Computed values

[PET-OMat-S (machine-learned potential)] ScZn3Ag4 [Im-3m]: volume per atom = 17.4 Å³/atom
[DFT (PBE)] Ni4MnCu3 [I4/mmm], +0.5% biaxial strain in the (001) plane: DOS within ~0.2 eV of EF = 0.935 states/eV per atom, spin polarization ratio near the Fermi energy = -27.45 %, maximum site-projected spin moment = 3.335 μB, strain energy = 0.232 meV/atom, mean in-plane stress (negative in compression) = 0.656 GPa
[DFT (PBEsol)] rhombohedral CdZn3S3Se [R3m], -1% uniaxial strain along [0001]: static relative permittivity = 9.6
[DFT (LDA)] titanium(IV) oxide(B) [C2/m], +1.2% uniaxial strain along [010]: me* = 1.97 m_0 [lab value: unstrained TiO2 (anatase, I41/amd): electron mass = 1 m_e (single crystal)]
[DFT (r2SCAN)] orthorhombic GaY5N6 [Amm2]: volume per atom = 16.2 Å³/atom
[DFT (LDA)] trigonal InGaP2 [P3m1], -0.8% uniaxial strain along [0001]: strain energy = 0.717 meV/atom, axial stress under uniaxial loading (tensile positive) = -1.234 GPa
[PBE+U] cubic Co5ZnO8 [F-43m]: magnetic moment = 0.21 μB per atom
[MEAM (force field)] FeAl [Pm-3m], +2% biaxial strain in the (110) plane: strain energy = 6.485 meV/atom, mean in-plane stress (negative in compression) = 3.975 GPa
[MEAM (force field)] Ni [Fm-3m], +1.5% biaxial strain in the (111) plane, other dimensions held: strain energy = 6.680 meV/atom, mean in-plane stress (negative in compression) = 6.265 GPa
[DFT (PBEsol)] Ni3Ag3Sn2 [Pmm2], -1% biaxial strain in the (010) plane: lattice parameter a = 4.389 Å, unit-cell parameter b = 5.749 Å, c lattice constant = 4.800 Å, calculated density = 10.11 g/cm3, average nearest-neighbor distance = 2.703 Å, min. Ni–1NN distance = 2.669 Å
[DFT (PBEsol)] ScNbN2Br2, ultrathin sheet: ΔHf = -1.51 eV per atom
[DFT (PBE)] antiferrodistortive strontium titanium trioxide, -1% biaxial strain in the (001) plane: lattice parameter a = 5.509 Å, c lattice constant = 7.963 Å, calculated density = 5.044 g/cm3, average nearest-neighbor distance = 2.102 Å, min. Sr–1NN distance = 2.640 Å, maximum first-shell Sr–neighbour separation r_max = 2.939 Å [lab value: unstrained SrTiO3 (cubic, Pm-3m): density = 5.11 g/cm³; unstrained SrTiO3 (tetragonal, I4/mcm): a = 5.51, c = 7.798 Å (below 105 K)]
[DFT (PBE)] tetragonal Nb5Si3 (pentaniobium trisilicide) [I4/mcm]: volume per atom = 16.2 Å³/atom [lab value: volume = 15.91 Å³/atom (diffraction)]
[rev-vdW-DF2] hexagonal MoSSe [P-6m2]: lattice parameter a = 3.232 Å, c lattice constant = 12.68 Å, calculated density = 5.992 g/cm3, average nearest-neighbor distance = 2.475 Å, min. Se–1NN distance = 2.526 Å, maximum first-shell Se–neighbour separation r_max = 2.526 Å
[GW (G0W0 from PBE)] trigonal Mo2S3Se [P3m1], +0.5% uniaxial strain along [11-20]: computed VBM–CBM gap = 1.12 eV [lab value: Mo2S3Se (alloy, P63/mmc): optical gap = 1.79 eV (1 layer, photoluminescence)]
[optB88-vdW] orthorhombic SrH4O3 [Pmc21], -1.6% biaxial strain in the (100) plane: computed VBM–CBM gap = 4.41 eV